With r2SCAN meta-GGA, we obtain for ordered BeSe0.5S0.5 (space group P-4m2) a V/N of 16 A^3/atom. Calculations on Mg2Ga2Ti2O9 (space group P-3c1) (no spin) with HSE06 hybrid DFT yield a V/N of 10 A^3/atom. With optB86b-vdW, we obtain for chalcopyrite MgGeAs2 a V/N of 25 A^3/atom. With HSE06 hybrid DFT, we obtain for BiLiO3 (space group Pccn) a V/N of 12 A^3/atom. With r2SCAN meta-GGA, we obtain for NiLu (space group Pnma) a V/N of 18 A^3/atom. Calculations on Li2MnSiO4 (space group Pmn21) with r2SCAN meta-GGA yield a V/N of 10 A^3/atom. Experiment gives it a volume of 10.52 Å³/atom (295 K, diffraction). With r²SCAN+rVV10, we obtain for AlIn2Ti5 (space group I4/mcm) a V/N of 18 A^3/atom. With HSE06 hybrid DFT, we obtain for cubic AlN (space group F-43m) a V/N of 10 A^3/atom. Experiment gives AlN (P63mc) a volume of 10.43 Å³/atom (diffraction). With r2SCAN meta-GGA, we obtain for PbLa31 (space group Pm-3m) a V/N of 36 A^3/atom. Calculations on W12Sc11SbO48 (space group P2/m) with r²SCAN+U yield a V/N of 12 A^3/atom. With HSE06 hybrid DFT, we obtain for clinopyroxene MnCaSi2O6 a V/N of 12 A^3/atom. Measurements on MnCaSi2O6 (C2/c) find a volume of 11.65 Å³/atom (diffraction). With r2SCAN meta-GGA, we obtain for BeRu2Dy2 (space group Immm) a V/N of 18 A^3/atom. With r²SCANh, we obtain for Zn14BiLiGe16O48 (space group R3) (NM calculation) a V/N of 10 A^3/atom. With r²SCAN+rVV10, we obtain for Sn3La6O2 (space group I4/mmm) a V/N of 29 A^3/atom. Calculations on La6Ir3Pd (space group Amm2) with r2SCAN meta-GGA yield a V/N of 26 A^3/atom. Calculations on GeAs4Se7 (space group P-3m1) with optB86b-vdW yield a V/N of 23 A^3/atom.